Computed values

formula  space group  case  functional  remark  top zone-centre optical mode [1/cm]  observed
TiRuIrAl  P4mm  at 6 GPa  PET-OMat-S+D3(BJ) (machine-learned potential)  without LO-TO splitting  433  -
ordered Si0.5Ge0.5  #40  +1.6% uniaxial deformation along [100]  GFN1-xTB (tight binding)  without LO-TO splitting  417  Si0.5Ge0.5 (diamond-type random alloy, Fd-3m): highest zone-centre phonon = 490 cm⁻¹ (film, 300 K, Raman scattering)
wurtzite AlN  P63mc  -  DFT-LDA  without LO-TO splitting  730  AlN (F-43m): highest zone-centre phonon = 646 cm⁻¹ (film, infrared spectroscopic ellipsometry)
LiBiBr4  #166  -  PET-MAD-S 1.6+D3(BJ) (machine-learned potential)  without LO-TO splitting  228  -
ordered TaSi0.5Ge0.5  #25  +0.5% uniaxial deformation along [010]  DFT (r2SCAN)  without LO-TO splitting  369  -
ordered Li0.5Na0.5O  #123  -  SevenNet-0 (machine-learned potential)  without LO-TO splitting  345  -
inverse Heusler Mn2CoAl  #216  ε_biax = +1.6% in the (001) plane  DFT (PBEsol)  doubtful; without LO-TO splitting  374  -
half-Heusler HfNiSi  -  under 8 GPa  DFT (r2SCAN)  without LO-TO splitting  333  -
Pd3Fe  Pm-3m  on the lattice of Ni3Fe  EAM (force field)  without LO-TO splitting  362  -
B2 W0.5Mo0.5  -  -  DFT (PBE)  without LO-TO splitting  181  -
ordered Y3Sc0.5In0.5N4  #166  -  SevenNet-0+D3(BJ) (machine-learned potential)  without LO-TO splitting  566  -
silicon(IV) oxide  #74  +1.6% (100) biaxial strain, out-of-plane dimension fixed  DFT (PBE)  without LO-TO splitting  1157  unstrained SiO2 (rutile (stishovite), P42/mnm): highest zone-centre phonon = 967 cm⁻¹ (Raman scattering)
ordered Ga0.5Al0.5N  #31  -  SevenNet-l3i5 (machine-learned potential)  without LO-TO splitting  706  -
CoNiTe2  #164  -  DFT (r2SCAN)  without LO-TO splitting  204  -
GaVC2  P63mc  -  DFT (PBE)  without LO-TO splitting  824  -
2H-elemental silicon  -  -2.25% (0001) biaxial strain, out-of-plane dimension fixed  DFT (PBEsol)  without LO-TO splitting  528  unstrained Si (4-layer polytype, P63/mmc): highest zone-centre phonon = 516 cm⁻¹ (powder, Raman at room temperature)
Co4TaZrSi4  #12  -  MACE-MPA-0 (machine-learned potential)  without LO-TO splitting  492  -
TaWC2  P4/mmm  +1.2% biaxial strain in the (001) plane  DFT (PBEsol)  without LO-TO splitting  644  -
ordered Ge0.5Si2.5N4  #6  +3% axial strain along [010] at fixed cross-section  DFT (PBE)  without LO-TO splitting  983  -
wurtzite ZnO  P63mc  at 8 GPa  DFT (PBEsol)  without LO-TO splitting  569  ZnO (P63mc) at ambient pressure: highest zone-centre phonon = 551.7 cm⁻¹ (single crystal, 10 K, inelastic neutron scattering)
MoSi2-type Au2Al  I4/mmm  at 4 GPa  SevenNet-0 (machine-learned potential)  without LO-TO splitting  191  -
Sr2LaTaO6  P4/mmm  -  MACE-MPA-0 (machine-learned potential)  without LO-TO splitting  793  -
vanadium(IV) sulfide  -  two-dimensional structure, uniaxially strained in-plane by +0.75%, normal to a shortest lattice vector  DFT (PBEsol)  without LO-TO splitting  451  -
Fe5Co3Ni2  #65  -  EAM (force field)  doubtful: it relaxed to a cell whose proportions differ from the given one's by over 8%; without LO-TO splitting  314  -
LaHg2  #191  -  DFT (r2SCAN)  without LO-TO splitting  117  -
ordered Ge0.5Si0.5C  #160  -  PBE+D3  without LO-TO splitting  904  -
Zn2NBr  #156  constrained to the Zn2NI lattice  PBE+rVV10L  without LO-TO splitting  573  -
ZnCdGaAl3O8  R3m  -0.75% biaxial strain in the (0001) plane  DFT (r2SCAN)  without LO-TO splitting  828  -
ordered CdS0.5Se0.5  #160  ε_biax = +1.5% in the (0001) plane  PBE+D3  without LO-TO splitting  255  -
Ba2PbSnO6  #123  -  SevenNet-0 (machine-learned potential)  without LO-TO splitting  640  -
Sb7GaP4As4  Pmm2  -  PET-OMAD-S (machine-learned potential)  without LO-TO splitting  271  -
Al2InN3  #71  -  DFT (PBE)  without LO-TO splitting  646  -